Computed values

According to PBEsol, the (11-20) surface plane of Co-Pt-Ni compound CoPt2Ni [R-3m, #166] (film thickness 8.0 Å) has a magnetization M of 0.9 μB/atom. As measured, NaSe (P63/mmc) has a formation enthalpy of -193.9 kJ/mol (reaction calorimetry in liquid ammonia). At the LDA level, sodium diselenide [P63/mmc, #194] (remark: doubtful: it includes the strain energy of another functional's geometry) shows a formation energy per atom of -0.8 eV/atom. According to PET-OMat-S (machine-learned potential), the In-Ga-Bi compound InGa4Bi [P6/mmm, #191] (remark: doubtful: it relaxed to a cell whose proportions differ from the given one's by over 8%) has a bulk modulus of 48 GPa. As measured, undoped Ga2S3 (α) has an optical gap of 3.42 eV (77 K). According to r2SCAN, aluminum replacing gallium in gallium(III) sulfide [I41md, #109] (1/16 substitution) has a calculated maximum gap around the Fermi energy of 3.119 eV and a calculated energy separation between the highest filled and lowest empty states of 3.119 eV. According to MACE-MPA-0 (machine-learned potential), the Ru-Co-Ni compound Ru5Co4Ni [P4/m, #83] has a bulk modulus of 262 GPa. At the r2SCAN level, zinc replacing germanium (next to 2 Ge and 8 Hf) in hafnium molybdenum germanide (Hf4MoGe3) [C2/c, #15] (1/12 substitution) shows a density of electronic states g(E) within roughly 0.4 eV on either side of the Fermi level of 0.542 states/eV per atom. At the HSE06 level, a 2D sheet of MgSnGe2O6 [R3, #146] (1-layer) shows a calculated band gap of 4.6 eV. According to r2SCAN+rVV10, indium replacing tungsten in niobium tungsten telluride (NbWTe4) [P-3m1, #164] (1/6 substitution) has an a of 3.663 angstrom, a unit-cell parameter c of 28.04 angstrom, a mean distance between the dopant and its 6 nearest neighbours of 2.965 angstrom and a relative change in mean atomic volume of 2.418 %.